Calculated properties

Calculations on B2 RuZr (Pm-3m) with PBEsol yield a density of states within about 0.2 eV of the Fermi level of 0.307 states/eV per atom, a mean Fermi velocity of 6.942 10⁵ m/s, a shear modulus (Hill average) of 85.32 GPa, a Young's modulus (Hill average) of 224.1 GPa, an elastic constant C11 of 357.6 GPa and an elastic constant C12 of 120.7 GPa.
With PBE, we obtain for Ru₂Cl₃Br₃ (Amm2) a density of states within about 0.2 eV of the Fermi level of 0.774 states/eV per atom.
Calculations on Cu (Fm-3m) with WC yield a density of states within about 0.2 eV of the Fermi level of 0.305 states/eV per atom and a mean Fermi velocity of 10.87 10⁵ m/s.
With PBEsol, we obtain for γ-Ni a density of states within about 0.2 eV of the Fermi level of 1.648 states/eV per atom, a mean Fermi velocity of 2.845 10⁵ m/s, a spin polarisation near the Fermi level of -79.27 %, a largest spin moment on one atom of 0.616 μB and an energy relative to the bcc structure of -104.1 meV/atom. Experimentally, it has an ordered moment of 0.6 μB (fcc, for Ni, 0 K, neutron diffraction).
With PBE, we obtain for FeLaO₃ (Pm-3m) a density of states within about 0.2 eV of the Fermi level of 0.440 states/eV per atom, a spin polarisation near the Fermi level of -56.66 % and a largest spin moment on one atom of 2.699 μB. As measured, FeLaO3 (Pnma) has an ordered moment of 3.77 μB (powder, for Fe, time-of-flight neutron diffraction).
Calculations on TaV4N5 (R-3m) (at 8 GPa) with PBEsol yield a density of states within about 0.2 eV of the Fermi level of 0.710 states/eV per atom.
Calculations on In3Ga2AsSb4 (R3m) (-2.4% biaxial strain in the (0001) plane) with SCAN (remark: doubtful) yield a density of states within about 0.2 eV of the Fermi level of 0.069 states/eV per atom.
Calculations on TiAgSc₂N₄ (P-6m2) (-1.5% biaxial strain in the (0001) plane, other dimensions held) with revPBE yield a density of states within about 0.2 eV of the Fermi level of 0.172 states/eV per atom, an energy relative to the unstrained cell of 6.599 meV/atom and a mean in-plane stress, positive in tension of -5.708 GPa.
Calculations on NiZnPCl (I-4m2) (at 6 GPa) with PBE yield a density of states within about 0.2 eV of the Fermi level of 0.536 states/eV per atom.
Calculations on Al₂Ni₂CoTi (Amm2) (-0.8% uniaxial strain along [010]) with PBEsol yield a density of states within about 0.2 eV of the Fermi level of 0.605 states/eV per atom, an energy relative to the unstrained cell of 0.462 meV/atom and a uniaxial stress, positive in tension of -1.486 GPa.
With LDA, we obtain for PdFe (Pm-3m) (at 1.5 GPa) (remark: not the ground state) a density of states within about 0.2 eV of the Fermi level of 1.542 states/eV per atom, a mean Fermi velocity of 2.605 10⁵ m/s, a spin polarisation near the Fermi level of -87.18 % and a largest spin moment on one atom of 2.960 μB. As measured, PdFe (CuAuI type, P4/mmm) at ambient pressure has an ordered moment of 2.85 μB (for Fe).
Calculations on a sheet of IrO2 (+1% biaxial strain in its plane) with r²SCAN+SOC yield a density of states within about 0.2 eV of the Fermi level of 0.946 states/eV per atom, an energy relative to the unstrained cell of 3.432 meV/atom and a mean in-plane stress, positive in tension of 2.047 N/m.
Calculations on VGeSi (F222) with r2SCAN yield a density of states within about 0.2 eV of the Fermi level of 0.516 states/eV per atom.
Calculations on Pt₃TiSi₄ (Pm) (-0.75% biaxial strain in the (001) plane) with PBEsol (remark: doubtful: the average over energy may be far from the value at the Fermi level itself, and can even change the other way) yield a density of states within about 0.2 eV of the Fermi level of 0.570 states/eV per atom.
With LAK, we obtain for CsKCr4As4 (C2/m) a density of states within about 0.2 eV of the Fermi level of 0.353 states/eV per atom.
With r²SCAN+rVV10, we obtain for HfBaPCl (R3m) a density of states within about 0.2 eV of the Fermi level of 0.293 states/eV per atom and a mean Fermi velocity of 3.030 10⁵ m/s.
With r2SCAN, we obtain for Ge2Sn3 (R-3m) (remark: doubtful) a density of states within about 0.2 eV of the Fermi level of 0.035 states/eV per atom.
Calculations on Pt₅Ca (P6/mmm) (-1% biaxial strain in the (11-20) plane) with PBEsol yield a density of states within about 0.2 eV of the Fermi level of 0.560 states/eV per atom, an energy relative to the unstrained cell of 4.181 meV/atom and a mean in-plane stress, positive in tension of -3.631 GPa.
With LDA, we obtain for La2CuP2Se (P-6m2) a density of states within about 0.2 eV of the Fermi level of 0.826 states/eV per atom.
Calculations on IrCo7 (Fmmm) with rev-vdW-DF2 yield a density of states within about 0.2 eV of the Fermi level of 1.486 states/eV per atom, a spin polarisation near the Fermi level of -34.03 % and a largest spin moment on one atom of 1.601 μB.
With AM05, we obtain for MnCdSSe (R3m) (remark: not the ground state; doubtful) a density of states within about 0.2 eV of the Fermi level of 0.084 states/eV per atom and a spin polarisation near the Fermi level of 68.76 %.
Calculations on BiTiO3 (P4mm) with LDA yield a density of states within about 0.2 eV of the Fermi level of 0.542 states/eV per atom and a largest spin moment on one atom of 0.004 μB.
With r²SCAN+rVV10, we obtain for WSe₃ (P4/nmm) (remark: doubtful) a density of states within about 0.2 eV of the Fermi level of 0.289 states/eV per atom.
Calculations on GaIn₃Se₄ (Cmmm) with revPBE yield a density of states within about 0.2 eV of the Fermi level of 0.383 states/eV per atom.